DFT results

trigonal Fe2Pd3CuAl6 (space group P-3m1) / r2SCAN meta-GGA / largest atomic moment: 1.93 μB / lead of parallel spins over the best other order: -38 meV per magnetic atom
orthorhombic Na2CoO3 (space group Cmc21) / r2SCAN meta-GGA / density: 3.03 g/cm³ / energy above competing phases: 20 meV/atom / cohesive energy: 4.02 eV/atom
Ba2Ag2PbBi2Te4 (space group P-3m1) / HSE06 with spin-orbit coupling / excess of the least direct gap over the band gap by HSE06 with spin-orbit coupling: 0.12 eV / narrowing of HSE06's band gap by spin-orbit coupling: -0.36 eV / band gap by HSE06 without spin-orbit coupling: 0.00 eV
Re3Al (space group Pm-3n), (100) surface / DFT (PBEsol) / work function: 4.0 eV
orthorhombic K3Na2SiP3 (space group Cmce) / LAK / density: 2.07 g/cm³ / energy above competing phases: 3 meV/atom
orthorhombic Lu2Fe4GeSiC2 (space group Amm2) / r2SCAN meta-GGA / bulk modulus: 144 GPa
Na2BeO2 (space group P21/c) / HSE06 hybrid DFT / theoretical least direct gap: 4.54 eV
monoclinic MnSi2 (space group C2/m) / PBEsol+DMFT at 600 K with a fixed double counting, paramagnetic / paramagnet's gap by DMFT: 0.0 eV / largest instantaneous local moment along one axis by DMFT: 1.76 μB / paramagnet's largest lasting local moment along one axis by DMFT: 0.00 μB
orthorhombic SrCaGe (space group Pnma) / r2SCAN meta-GGA / volume: 30 Å³/atom; vs lab value: volume 30.77 Å³/atom (diffraction)
tetragonal NaCaNi2N2 (space group P42/nnm), double counting: fixed, bands: r2scan, kelvin: 600 / r2SCAN+DMFT at 600 K with a fixed double counting, paramagnetic / paramagnet's gap by DMFT: 0.0 eV / mass enhancement by DMFT: 1.42 / electronic heat capacity coefficient γ by DMFT, per formula unit: 8.3 mJ/(mol K²) / paramagnet's largest lasting local moment along one axis by DMFT: 0.14 μB / largest instantaneous local moment along one axis by DMFT: 1.10 μB
monoclinic LaYMgO4 (space group P21/m) / r2SCAN meta-GGA / theoretical band gap: 4.2 eV
monoclinic Ni6Ir (space group C2) / r2SCAN meta-GGA / net magnetic moment: 0.8 μB/atom